Simulation summary

According to PBEsol, Al substituting for Ga in Ga2Se2Te (I41md) (1 in 12) has a substitution energy of -0.50 eV.
At the r²SCAN level, a (100)-oriented HfRuPtSi2 surface (I-4m2, #119) (slab thickness = 7.9 Å) shows a density of states within about 0.2 eV of the Fermi level of 0.547 states/eV per atom.
According to PBEsol, the (10-10) surface of BaAg2Al (P63/mmc) (7.9 Å film) has a surface energy of 0.95 J/m2.
At the PBEsol level, a (100)-oriented YCo2Ge2 surface (I4/mmm, #139) (slab thickness = 3.9 Å) shows a density of states within about 0.2 eV of the Fermi level of 0.975 states/eV per atom.
According to vdW-DF2, D03 Fe3Ga (Fm-3m) has a density of states within about 0.4 eV of the Fermi level of 1.078 states/eV per atom, a spin polarisation near the Fermi level of -36.78 % and a largest spin moment on one atom of 2.374 μB. Experiment gives Fe3Ga (Fm-3m) an ordered moment of 2.5 μB (for Fe).
According to r²SCAN, Va_Ti× (site 4 of 5) in Ti5NbC3N3 (P3m1, #156) (supercell of 48 atoms) has a density of states within about 0.4 eV of the Fermi level of 0.305 states/eV per atom.
According to r²SCAN, Cu_Rh (next to 1 P) in Rh2Ni2AsP (P4mm, #99) (1/8 substitution) has a density of states within about 0.4 eV of the Fermi level of 0.365 states/eV per atom.
At the r²SCAN level, Si_As in U2AsN2 (P-3m1, #164) (x_Si = 16.7%) shows a density of states within about 0.4 eV of the Fermi level of 0.800 states/eV per atom, a spin polarisation near the Fermi level of 91.18 %, a net spin moment of the cell of 17 μB and a largest spin moment on one atom of 1.549 μB.
According to HSE06, a (100)-oriented TaWN surface (P4/nmm, #129) (slab thickness = 7.7 Å) has a work function of 3.91 eV.
According to LDA, TiRhAl5 (P4/mmm, #123) has a density of states within about 0.4 eV of the Fermi level of 0.407 states/eV per atom.
At the PBEsol level, Zn_In in ordered Zr3In0.5Al0.5 (P4/mmm, #123) (1/4 substitution) shows a substitution energy of 0.52 eV.
At the HSE06 level, Re_Ag in AgNCO (P2_1/m, #11) (1/8 substitution) (remark: doubtful: it includes the strain energy of another functional's geometry) shows a substitution energy of 3.47 eV.